DFT results

1. tetragonal Dy₂ScSi₂ (space group P4/mbm, #127): DFT (r2SCAN) bulk modulus B_0 89 GPa
2. RhIrPt (space group Pmmn): DFT (r2SCAN) bulk modulus B_0 308 GPa
3. GeMoO2(PO4) (space group P21/c): r2SCAN+U+rVV10 bulk modulus B_0 91 GPa
4. tetragonal Ti₂MoBe (space group P4/mmm, #123): DFT (r2SCAN) bulk modulus B_0 137 GPa
5. pyrochlore Mn₂In₂O₇: r2SCAN+U bulk modulus B_0 219 GPa; vs experimental value: bulk modulus 240 GPa (powder, high-pressure X-ray diffraction)
6. monoclinic Ti₃N₂ (space group C2/m, #12): DFT (r2SCAN) bulk modulus B_0 211 GPa
7. monoclinic PtRuTe₄ (space group P2₁/c, #14): r2SCAN+rVV10 bulk modulus B_0 111 GPa
8. Zr2TaSi2 (space group Immm): DFT (r2SCAN) bulk modulus B_0 156 GPa
9. monoclinic LuY₄Co₄Al₃ (space group Pm, #6): DFT (r2SCAN) bulk modulus B_0 72 GPa
10. hexagonal YZn₂ (space group P6/mmm, #191): DFT (r2SCAN) bulk modulus B_0 75 GPa
11. monoclinic Li₁₈CaMg₂Hf₆Zr₆N₂₄ (space group C2/m, #12): DFT (r2SCAN) bulk modulus B_0 144 GPa
12. rhombohedral Sr₂Eu₂Te₃ (space group R3̄m, #166): r2SCAN+rVV10 bulk modulus B_0 29 GPa
13. tetragonal CeGeO₄ (space group I4₁/a, #88): DFT (r2SCAN) bulk modulus B_0 177 GPa
14. TaWSe4 (space group P-3m1): r2SCAN+D4 bulk modulus B_0 45 GPa
15. trigonal Pt₃Cu₂ (space group P3m1, #156): DFT (r2SCAN) bulk modulus B_0 227 GPa
16. monoclinic Ta₁₇Zn₅ (space group P2/m, #10): DFT (r2SCAN) bulk modulus B_0 170 GPa